DFT results

Task: estimate the HSE06 result for Sn4Si4Te9S3 in P1.
Answer: calculated band gap Eg 1.47 eV

Task: estimate the PBE+D3(BJ) result for InGaSSe in No. 187 (under an applied pressure of 6 GPa).
Answer: mean atomic volume 22.3 A^3/atom

Task: estimate the HSE06@PBE result for HfSSe in No. 164 (P-3m1 ordering, 12% unlike pairs).
Answer: calculated band gap Eg 1.13 eV

Q: What does PET-MAD-S 1.6 (machine-learned potential) give for TiHfO4 in No. 216 (+1% (001) biaxial strain)?
A: The total energy per atom referenced to zero strain is 0.715 meV atom⁻¹ and the average in-plane stress (σxx + σyy)/2 (tensile > 0) is 0.429 GPa.

Q: What does PW91 give for PdSn in Pnma (+1% biaxial strain in the (010) plane)?
A: The mean density of states in a window of roughly ±0.2 eV centred on EF is 0.242 states/eV per atom.

Q: What does PBEsol give for Ga3Sb2As in P3m1?
A: The mean atomic volume is 26.6 A^3/atom.

Task: estimate the r2SCAN+rVV10 result for RbVCrO6 in Imma (at 2 GPa).
Answer: hole eff. mass (directional harmonic avg.) 0.906 m₀

Q: What does r2SCAN give for RbMn2F6 in Imma?
A: The maximum spin magnetic moment on a single atom is 4.470 μ_B.

Q: What does PBEsol give for RuCoNi2Ge4 in No. 6?
A: The ΔEf is -0.33 eV per atom.

Task: estimate the PBE result for 3R-copper aluminum oxide.
Answer: mean atomic volume 10.3 A^3/atom
In experiments on it, the volume is 10.04 Å³/atom (diffraction).

Task: estimate the PBEsol result for HfTa2TiO8 in Pm (at 8 GPa).
Answer: mean atomic volume 11.2 A^3/atom

Task: estimate the EAM (force field) result for Ag2Pb in No. 225.
Answer: single-crystal elastic constant C11 49.97 GPa, single-crystal elastic constant C12 65.05 GPa and single-crystal elastic constant C44 -13.15 GPa

Task: estimate the PBE result for Au3In2Sn3 in Pm (-2.4% biaxial strain in the (010) plane) (remark: doubtful).
Answer: mean density of states in a window of roughly ±0.2 eV centred on EF 0.467 states/eV per atom

Q: What does PBEsol give for HgMg4S5 in R3m?
A: The ΔEf is -1.16 eV per atom.

Q: What does PBE give for LiAgO in No. 139 (input structure in space group I-4m2)?
A: The ΔEf is -1.03 eV per atom.

Task: estimate the PET-OMat-S (machine-learned potential) result for Sn4BNS2 in No. 164.
Answer: mean atomic volume 19.8 A^3/atom